Simulation summary

MgSO4 [I-4] by HSE06 -> c 7.643 Å, density 1.897 g/cm3, average distance from each atom to its closest neighbor 1.536 Å, shortest O nearest-neighbour distance 1.458 Å, maximum first-shell bond length around oxygen 1.458 Å; vs measured: MgSO4 (phase not stated): density = 2.96 g/cm³
Ga2Al5As4Sb3 [R3m] by r2SCAN -> lowest zone-centre optic mode frequency (negative when imaginary) 33.30 1/cm
rubidium sodium zinc arsenide (RbNaZn2As2) [P-3m1] by PBEsol -> harmonic average of the effective mass of holes over crystal directions 0.080 mₑ, GH 24.91 GPa, VRH-averaged elastic modulus E 60.81 GPa, stiffness matrix element C11 115.7 GPa, stiffness matrix element C12 35.67 GPa
PS [C2/c] by PET-MAD-S 1.6+D3(BJ) (machine-learned potential) (remark: doubtful: it relaxed to a cell whose proportions differ from the given one's by over 8%) -> volume per atom 23.6 Å3/atom; vs measured: volume = 23.57 Å³/atom (diffraction)
Y4Se3SCl4 [Fmm2] by rVV10 (remark: doubtful) -> CBM effective mass 0.68 mₑ
ThCr2Si2-type Rh2SrAs2 by HSE06 -> N(E) within ~0.2 eV of EF 0.365 states/eV per atom
ScSbSeTe2 [C2/m] by LDA -> CBM effective mass 0.68 mₑ
InAs [P42/mnm] by PBEsol -> density 5.279 g/cm3, average distance from each atom to its closest neighbor 2.622 Å, cell length a 7.436 Å, c 4.317 Å, mean distance d_avg of the 4 nearest atoms from the As site 2.644 Å; vs measured: InAs (zincblende, F-43m): density = 5.67 g/cm³ (300 K)
alpha-VIr [Cmmm] by r2SCAN -> polycrystalline shear wave velocity 2.959 km s⁻¹, Debye temperature ΘD from the average sound velocity 412.3 K
PdAu2Zn intermetallic [P4mm] by PET-OMat-S (machine-learned potential) -> GH 26.86 GPa, VRH-averaged elastic modulus E 75.45 GPa, stiffness matrix element C11 154.0 GPa, stiffness matrix element C12 114.7 GPa, stiffness matrix element C13 124.7 GPa, stiffness matrix element C33 147.2 GPa
AuCu4In [F-43m] by PBEsol -> K0 140 GPa
strontium orthogermanate [I4/mmm] by LDA (remark: doubtful: it includes the strain energy of another functional's geometry) -> ΔHf -2.87 eV atom⁻¹